Simulation summary

PET-MAD-S 1.6 (machine-learned potential) run on hexagonal C₂GeTi₄Zn (space group P-6m2), (10-10)-plane biaxial strain: +2% finished: strain energy = 8.920 meV/atom, average in-plane stress (σ_xx + σ_yy)/2 (tensile > 0) = 5.037 GPa
DFT-PBEsol run on orthorhombic AlB₄InMn₄ (space group Cmmm) finished: unit cell dimension a = 2.853 Å, b-axis length = 11.85 Å, c = 5.673 Å, D_calc = 7.011 g/cm^3, mean NN distance = 2.022 Å, minimum first-shell coordination distance d_min of B = 1.715 Å
SevenNet-0+D3(BJ) (machine-learned potential) run on HfZr3S8 (space group P-43m) finished: wavenumber of the lowest-lying optical phonon at the Brillouin zone centre (negative if imaginary) = 74.55 cm⁻¹
DFT (LDA) run on tetragonal As₂Ga₅P₂Sb (space group I-4m2) finished: formation enthalpy = -0.3 eV per atom
optB88-vdW run on Zr4SSeTe6 (space group P3m1) finished: calculated bandgap energy = 0.0 eV
SevenNet-l3i5 (machine-learned potential) run on κ-Fe3AlC (space group Pm-3m), -0.75% biaxial strain in the (110) plane finished: strain energy = 1.138 meV/atom, average in-plane stress (σ_xx + σ_yy)/2 (tensile > 0) = -2.309 GPa
MACE-MPA-0 (machine-learned potential) run on CoPdFe (space group P-3m1) finished: Hill-averaged shear modulus G_H = 65.50 GPa, E_VRH = 173.4 GPa, elastic stiffness c11 = 283.0 GPa, elastic stiffness c12 = 120.9 GPa, elastic stiffness c13 = 93.49 GPa, elastic stiffness c33 = 292.9 GPa
revPBE run on orthorhombic Cd₂O₃Sr (space group Cmmm) (remark: doubtful) finished: electronic density of states near the Fermi level (within about 0.2 eV) = 0.046 states/eV per atom
DFT-PBE run on K2ReF4Cl2 (space group P4/mmm) finished: magnetic moment = 0.4 μB per atom
RPBE run on hexagonal C₂SiTa (space group P6₃mc) (remark: doubtful: it includes the strain energy of another functional's geometry) finished: formation enthalpy = 0.1 eV per atom
PET-OMAD-S (machine-learned potential) run on HfSi3O8 (space group C2), -1.6% uniaxial strain along [001] finished: average volume per atom = 18 Å³ per atom
PET-OMAD-S (machine-learned potential) run on tetragonal lanthanum oxychloride (space group P4/nmm), (100)-plane biaxial strain: +4.5% finished: average volume per atom = 20 Å³ per atom; vs measured: unstrained LaOCl (P4/nmm): volume = 19.46 Å³/atom (diffraction)